{"formula": "Pd2ZrGa intermetallic", "sg": "No. 225", "xc": "rev-vdW-DF2", "volume [Å³ per atom]": 17}
{"formula": "orthorhombic Mo2C", "experiment": "formation enthalpy = -52.3 kJ/mol (orthorhombic, 298 K)", "xc": "r²SCAN+D3", "formation energy [eV per atom]": -0.1}
{"formula": "cubic NiO", "experiment": "zone-centre LO phonon = 573 cm⁻¹", "xc": "BLYP", "highest phonon at Γ with LO-TO splitting [cm⁻¹]": 403, "LO phonon at Γ [cm⁻¹]": 403}
{"formula": "scheelite-type CaMoO4", "sg": "I41/a", "experiment": "shear modulus = 40 GPa (tetragonal, single crystal, 298 K, Hill average of single-crystal constants, adiabatic, ultrasonic pulse), Young's modulus = 103 GPa, Poisson's ratio = 0.29, C11 = 143.92 GPa (single crystal), C12 = 66.4 GPa (single crystal), C13 = 46.6 GPa (tetragonal, single crystal, 298 K)", "xc": "HSE06", "isotropic shear modulus [GPa]": 37.9, "isotropic Young's modulus [GPa]": 97.8, "isotropic Poisson's ratio": 0.290, "elastic constant C11 [GPa]": 141, "elastic constant C12 [GPa]": 56.1, "elastic constant C13 [GPa]": 47.2}
{"formula": "Si", "experiment": "zone-centre TO phonon = 15.53 THz (diamond), zone-centre LO phonon = 15.5 THz, or 517 cm⁻¹ (degenerate LO and TO at zone centre)", "xc": "r²SCAN+D4", "TO phonon at Γ [cm⁻¹]": 523, "LO phonon at Γ [cm⁻¹]": 523}
{"formula": "CuFeS2", "sg": "I-42d", "experiment": "formation enthalpy = -0.493 eV/atom (298 K)", "xc": "PBE", "formation energy [eV per atom]": -0.4}
{"formula": "ZnCr2Se4", "sg": "Fd-3m", "experiment": "ordered moment = 3 μB (for Cr, 4.2 K)", "xc": "MS2", "spin moment of Cr [μB]": 2.76}
{"formula": "monoclinic Cu2GeS3", "sg": "Cc", "xc": "LAK", "volume [Å³ per atom]": 19}
{"formula": "pyrite-type NiSe2", "experiment": "volume = 17.67 Å³/atom (diffraction)", "xc": "HSEsol", "volume [Å³ per atom]": 18}
{"formula": "pyrite-type RuS2", "sg": "No. 205", "experiment": "a = 5.58 Å (pyrite)", "xc": "vdW-DF-cx", "lattice constant a [Å]": 5.605}
{"formula": "CdSb", "sg": "Pbca", "experiment": "a = 6.471, b = 8.253, c = 8.526 Å (quoted from Almin, on the paper's own axes)", "xc": "optB88-vdW", "lattice constant a [Å]": 6.607, "lattice constant b [Å]": 8.371, "lattice constant c [Å]": 8.674}
{"formula": "α-YAl3", "experiment": "a = 6.276, c = 4.582 Å (Ni3Sn type, single crystal, X-ray diffraction)", "xc": "LDA", "lattice constant a [Å]": 6.150, "lattice constant c [Å]": 4.557}
{"formula": "α-SnSe", "sg": "Pnma", "xc": "PBE+D3", "elastic constant C33 [GPa]": 44.1, "elastic constant C44 [GPa]": 43.7, "elastic constant C66 [GPa]": 17.3}
{"formula": "cesium thulium zinc telluride (CsTmZnTe3)", "sg": "No. 63", "xc": "RPBE", "remark": "4f levels left out", "theoretical least direct gap [eV]": 1.54}
{"formula": "Ge", "experiment": "bulk modulus = 75 GPa (diamond, 300 K)", "xc": "MS2", "bulk modulus [GPa]": 74}
{"formula": "gillespite I (BaFeSi4O10)", "xc": "RPBE", "elastic constant C33 [GPa]": 86.5, "elastic constant C44 [GPa]": 14.1, "elastic constant C66 [GPa]": 36.3}